SevenNet-l3i5 (machine-learned potential) predicts that monoclinic RbCOF3 (P2_1/c) has a bulk modulus B0 of 13 GPa. DFT (LDA) predicts that rhombohedral Cs2HF (R-3m) (uniaxially strained by +1.2% along [0001]) has an E_strained − E_unstrained of 0.262 meV/atom and a stress along the uniaxial loading direction (positive for tension) of 0.255 GPa. DFT (PBEsol) gives rhombohedral ordered Mg0.75Zn0.25Se (R-3m) (under +2.25% shear between [0001] and [1-100]) an E_strained − E_unstrained of 1.291 meV/atom and a shear stress component of 0.936 GPa. DFT (PBE) gives rhombohedral ordered Si0.5Sn0.5 (R-3m) a softest optical mode frequency at q = 0 (negative if unstable) of 52.87 cm-1. r2SCAN+rVV10 predicts that cubic Co4WTa (F-43m) (non-spin-polarized) has an electronic density of states near the Fermi level (within about 0.2 eV) of 1.606 states/eV per atom. In the lab, CdTe (F-43m) shows a volume of 34.01 Å³/atom (diffraction). DFT (LDA) gives rocksalt CdTe (Fm-3m) a volume per atom of 26 Å^3/atom. DFT (PBEsol) predicts that orthorhombic IrTiO4 (Cmmm) (remark: without LO-TO splitting) has a highest Γ-point phonon frequency of 770 cm-1. RPBE gives cubic Ni2CuO4 (Fd-3m) (remark: doubtful) an electronic density of states near the Fermi level (within about 0.4 eV) of 0.519 states/eV per atom and a spin polarization near EF of 66.18 %. MACE-MPA-0 (machine-learned potential) predicts that trigonal WNb2CN2 (P3m1) has a softest optical mode frequency at q = 0 (negative if unstable) of 101.9 cm-1. DFT (r2SCAN) gives tetragonal Ge (I4/mmm) (initial space group: Immm) an electronic density of states near the Fermi level (within about 0.4 eV) of 0.430 states/eV per atom and an energy difference ΔE relative to the diamond-type (A4) structure of 566.6 meV/atom. SevenNet-0 (machine-learned potential) predicts that SrScCu10 (P6/mmm) has a shear modulus (VRH average) of 34.70 GPa, a modulus of elasticity (Hill average) of 93.56 GPa, an elastic tensor component C11 of 144.0 GPa, an elastic tensor component C12 of 78.82 GPa, an elastic tensor component C13 of 75.76 GPa and an elastic tensor component C33 of 179.0 GPa. DFT (PBE) gives CaCu3Sn4O12 (Im-3) (on the lattice of CaCu3Ru4O12) a mean distance to the closest neighbouring atom of 1.969 Å and a mean Sn-site bond distance (CN = 6) of 2.009 Å. HSE06@PBE predicts that Li2TaSbO6 (R3) has a theoretical lowest direct bandgap of 5.124 eV. Experiment gives VNdO3 (Pm-3m) a volume of 11.77 Å³/atom (diffraction). DFT (PBEsol) gives cubic VNdO3 (Pm-3m) a volume per atom of 11 Å^3/atom. PET-OMat-S (machine-learned potential) predicts that tetragonal BeLiAs (P4/nmm) (+2% [100] uniaxial strain, lateral dimensions fixed) (remark: without LO-TO splitting) has a highest Γ-point phonon frequency of 544 cm-1. PBE+D3(BJ) gives trigonal Sn2VSe6 (P-3m1) (under +1.12% shear between [1-100] and [0001]) a mean distance to the closest neighbouring atom of 2.653 Å, a min. Se–1NN distance of 2.556 Å and a maximum distance from Se to its first-shell neighbors of 2.707 Å. DFT (LDA) gives hexagonal Bi2Hf3S3 (P-62m) (remark: doubtful: it includes the strain energy of another functional's geometry) a ΔHf of -0.9 eV atom⁻¹. In experiments on CuSO4 (Pnma), the ordered moment is 1 μB (powder, for Cu, neutron diffraction). revPBE gives cubic CuSO4 (F-43m) an electronic density of states near the Fermi level (within about 0.2 eV) of 0.987 states/eV per atom, a spin polarization near EF of -97.05 % and a highest spin magnetic moment among all atomic sites of 0.546 μB. DFT (LDA) predicts that GeSi11 (C2) (remark: doubtful) has an electron band mass of 0.28 m₀. DFT (PBE) gives Hf2SiN4 (Cc) a ΔHf of -1.3 eV atom⁻¹. As measured, unstrained Li2O (Fm-3m) has a density of 2.013 g/cm³ (given as specific gravity). As measured, unstrained Li2O (antifluorite, Fm-3m) has a = 4.619 Å. DFT (PBEsol) gives cubic Li2O (Fm-3m) ((111) in-plane biaxial strain of -0.8%) a lattice parameter a of 4.568 Å, a density ρ of 2.083 g/cm3, a mean distance to the closest neighbouring atom of 1.973 Å, a min. O–1NN distance of 1.973 Å, a maximum distance from O to its first-shell neighbors of 1.993 Å and an out-of-plane strain normal to (111) of 0.431 %. SevenNet-l3i5 (machine-learned potential) gives monoclinic Te2SiO6 (P2_1/c) a softest optical mode frequency at q = 0 (negative if unstable) of 59.21 cm-1. DFT (r2SCAN) gives a sheet of SnSiS2Se2 (on the lattice of SnGeS2Se2) a theoretical bandgap of 0.6 eV. DFT (PBE) gives orthorhombic ordered Ga0.2Al0.8P0.6As0.4 (Imm2) a hole effective mass (harmonic mean over directions) of 0.398 m₀. DFT (PBE) gives orthorhombic AlZrHf2 (Pmm2) ((010) in-plane biaxial strain of +0.8%) an electronic density of states near the Fermi level (within about 0.2 eV) of 0.879 states/eV per atom, an average vF of 2.682 10⁵ m/s, an E_strained − E_unstrained of 1.356 meV/atom and an average in-plane stress (tensile positive) of 1.281 GPa. DFT (PBE) gives Li2CaTa2O7 (I4/mmm) (remark: doubtful: it includes the strain energy of another functional's geometry) a ΔHf of -2.9 eV atom⁻¹. As measured, Mo2Se3Te (alloy, P63/mmc) has an optical gap of 1.42 eV (1 layer, photoluminescence peak). DFT (r2SCAN) gives Mo2Se3Te (P3m1) (-1% biaxial strain in the (0001) plane) a theoretical bandgap of 0.7 eV. PET-MAD-S 1.6 (machine-learned potential) gives tetragonal Hf2NS (P4/mmm) a ΔHf of -1.3 eV atom⁻¹. When Ta (Im-3m) at ambient pressure is measured, the plasma energy is 6.2 eV. revPBE gives Ta (Im-3m) (at 20 GPa) an electronic density of states near the Fermi level (within about 0.2 eV) of 1.212 states/eV per atom, an average vF of 6.608 10⁵ m/s, a directionally averaged bare plasma frequency of 9.617 eV and a (ρλ)_avg over directions of 3.954 10⁻¹⁶ Ω m². Experiment gives Rb2CuCl4 (Cmce) a = 15.534, b = 7.197, c = 7.187 Å (diffraction, on the paper's own axes). DFT (PBEsol) predicts that Rb2CuCl4 (Cmce) (+2% biaxial strain in the (001) plane) has a lattice parameter a of 15.87 Å, a b of 7.136 Å, a lattice constant c of 6.935 Å, a density ρ of 3.182 g/cm3, a mean distance to the closest neighbouring atom of 2.592 Å and a min. Rb–1NN distance of 3.307 Å. DFT (PBE) gives Pt3Ni5Si8 (Cm) an electronic density of states near the Fermi level (within about 0.4 eV) of 0.308 states/eV per atom. PBE+U predicts that a nanosheet of VSSe (biaxial strain ε∥ = -0.5%) (remark: doubtful) has an ionization potential of 6.3 eV.